## Ag7Pd (space group Fm-3m)
DFT-r2SCAN results
formation energy per atom: -0.04 eV per atom

## AgIn4LaS8 (space group R3m)
DFT-r2SCAN results
density: 4.678 g cm⁻³
nearest-neighbor distance averaged over all atoms: 2.560 Å
a: 7.790 Å
c-axis lattice parameter: 19.50 Å
mean separation ⟨d⟩ between lanthanum and its 4 closest neighbors: 2.826 Å
mean separation ⟨d⟩ between indium and its 4 closest neighbors: 2.601 Å

## Co2Ce2Si3Ge3 (space group C2)
DFT-HSE06 results
average DOS within approximately ±0.4 eV of the Fermi level: 0.456 states/eV per atom
formation energy referenced to the I4mm phases of CeCoGe3 and CeCoSi3: 5.742 meV/atom

## Mg2Pb3S5 (space group R-3m), using the Pb3Cd2S5 cell parameters
DFT-r2SCAN results
nearest-neighbor distance averaged over all atoms: 2.830 Å
mean Mg-site bond distance (CN = 6): 2.732 Å

## NiPt3Cu8 (space group P-3m1)
PBEsol+SOC results
average DOS within approximately ±0.4 eV of the Fermi level: 0.458 states/eV per atom

## CaScSb (space group P4/nmm)
DFT-r2SCAN results
(ρλ)_c: 38.65 10⁻¹⁶ Ω m²

## ordered Ge0.125Si0.875 (space group Pmm2)
DFT-r2SCAN results
remark: without LO-TO splitting
highest Γ-point phonon frequency: 511 cm^-1

## W3Ta2Zr (space group P4/mmm)
optB86b-vdW results
V/N: 17.3 Å3/atom

## In2Bi2S5O (space group P1)
DFT-r2SCAN results
directionally averaged hole effective mass (harmonic mean): 0.742 mₑ
maximum zone-centre phonon frequency ω_max of the modelled cell: 470.4 cm^-1
formation energy referenced to the R-3 phases of BiInO3 and BiInS3: 37.27 meV/atom

## In2TlRbCl4 (space group P2/m), (010)-plane biaxial strain: +3.6%, cell clamped out of plane
DFT-r2SCAN results
strain energy: 11.01 meV/atom
average in-plane stress (σxx + σyy)/2 (tensile > 0): 1.334 GPa

## HgSe (space group P42/mnm), using the HgS cell parameters
DFT-HSE06 results
computed energy gap: 0.19 eV
experimental value: unstrained HgSe (F-43m): band gap 0.0 eV (zero-gap material)

## HfCdAg2Se2Te2 (space group Fmm2)
r2SCAN+rVV10 results
computed direct gap Eg,dir: 1.167 eV

## Ru2Mo3Cr (space group R-3m)
DFT-HSE06 results
formation energy per atom: 0.47 eV per atom

## Zr6CB5 (space group P4/mmm)
DFT-r2SCAN results
average DOS within approximately ±0.4 eV of the Fermi level: 0.524 states/eV per atom

## RbBrCl2 (space group R-3m)
vdW-DF-cx results
remark: without LO-TO splitting
highest Γ-point phonon frequency: 262 cm^-1

## Ga5Al3N8 (space group P3m1)
PET-OMAD-S (machine-learned potential) results
formation energy per atom: -0.94 eV per atom

## B2AsSb (space group R3m), uniaxial strain ε = -3% along [1-100]
DFT-HSE06 results
computed direct gap Eg,dir: 2.140 eV

## PtIrSr2N2 (space group Pmmm)
DFT-PBEsol results
remark: without LO-TO splitting
highest Γ-point phonon frequency: 858 cm^-1

## PtPdNi2Si2 (space group P4mm), +1.6% uniaxial strain along [001]
DFT-r2SCAN results
a: 3.523 Å
c-axis lattice parameter: 6.117 Å
density: 10.39 g cm⁻³
nearest-neighbor distance averaged over all atoms: 2.334 Å
d_min(Pt–first shell): 2.400 Å
longest Pt–X distance (X = first-shell neighbor): 2.987 Å

## Ni8MoCr (space group P4/m)
DFT-HSE06 results
bulk modulus B0: 242 GPa

## Gd3KNa2S6 (space group C2/m)
DFT-r2SCAN results
total magnetic moment per atom: 1.75 μB per atom

## Sn4SSeTe2 (space group R-3m), under 1.5 GPa
PET-OMat-S (machine-learned potential) results
remark: without LO-TO splitting
highest Γ-point phonon frequency: 191 cm^-1

## Sr3LaY3O9 (space group R3)
DFT-r2SCAN results
V/N: 16.8 Å3/atom

## GaSc6N7 (space group Immm)
DFT-PBEsol results
computed direct gap Eg,dir: 0.404 eV

## Ga4As3N (space group P-43m)
DFT-HSE06 results
remark: doubtful: it includes the strain energy of another functional's geometry
formation energy referenced to the F-43m phases of GaAs and GaN: 224.7 meV/atom

## Mo2TaZr (space group Fm-3m)
MACE-MPA-0 (machine-learned potential) results
V/N: 17.8 Å3/atom

## ordered Ta0.5Nb0.5P (space group Pmm2), (010) biaxial strain, ε = -0.75%
HSE12s results
computed energy gap: 0.00 eV

## Al4InP4Sb (space group R3m), uniaxial strain ε = -1.5% along [11-20]
DFT-PBEsol results
strain energy: 1.707 meV/atom
σ_uniaxial (tensile > 0): -1.594 GPa

## Co2Nb (space group Fd-3m)
DFT-r2SCAN results
V/N: 12.4 Å3/atom
experimental value: volume 12.95 Å³/atom (diffraction)

## ordered Sn0.3Si0.7 (space group R3m), using the Ge3Si7 cell parameters
DFT-PBEsol results
nearest-neighbor distance averaged over all atoms: 2.310 Å
mean Sn-site bond distance (CN = 4): 2.475 Å

## HfAg3NaS4 (space group P-43m), under +2.25% shear between [001] and [110]
DFT-r2SCAN results
strain energy: 0.355 meV/atom
τ_shear: 0.200 GPa

## NbAsS (space group Immm), uniaxial strain ε = -3% along [001]
DFT-PBEsol results
V/N: 16.9 Å3/atom